| compound | symmetry | case | theory | remark | volume [Å³ per atom] | expt. |
|---|---|---|---|---|---|---|
| rhombohedral AlIrTa3Zr3 | R3 | 1 + 1 superlattice | PBEsol | - | 18.1 | - |
| Ni4InSb | F-43m | - | r2SCAN | - | 13.8 | - |
| orthorhombic Cu4MoNbTi6 | Pmmm | 2 + 2 superlattice | PBEsol | - | 14.7 | - |
| tetragonal Ge2Ni2Ti | I4/mmm | - | r2SCAN | - | 13.9 | - |
| hexagonal AuB4Mg | P6/mmm | 1 + 1 superlattice | PET-OMat-S (machine-learned potential) | - | 10.0 | - |
| MgMnW2O8 | P-1 | 2 + 2 superlattice | PET-OMat-S (machine-learned potential) | not the ground state | 11.8 | - |
| orthorhombic B8CrW | Pmn21 | 2 + 2 superlattice | PET-OMat-S (machine-learned potential) | - | 8.0 | - |
| orthorhombic CCrHfN | Pmma | 2 + 2 superlattice | PBEsol | - | 10.4 | - |
| LaZrScSi | C2/m | 2 + 2 superlattice | PBEsol | - | 23.8 | - |
| monoclinic ordered Cs0.5K0.5AuCl4 | C2 | 1 + 1 superlattice | PET-OMAD-S+D3(BJ) (machine-learned potential) | - | 26.9 | - |
| cubic FeGaMnMo | F-43m | - | MACE-MPA-0 (machine-learned potential) | - | 13.1 | - |
| D023 ZrAl3 | I4/mmm | - | r2SCAN+rVV10 | - | 17.1 | volume 17.34 Å³/atom (diffraction) |
| cubic LaOs4Y | F-43m | 1 + 1 superlattice | HISS | - | 18.3 | - |
| tetragonal Bi2MgPb | P4/mmm | - | PBEsol | - | 28.3 | - |
| Ag4SiGeS2Te4 | Cm | 2 + 2 superlattice | PBEsol | - | 26.4 | - |
| tetragonal ordered Hf0.5Zr0.5TiGe | P4mm | 1 + 1 superlattice | PBEsol | - | 17.4 | - |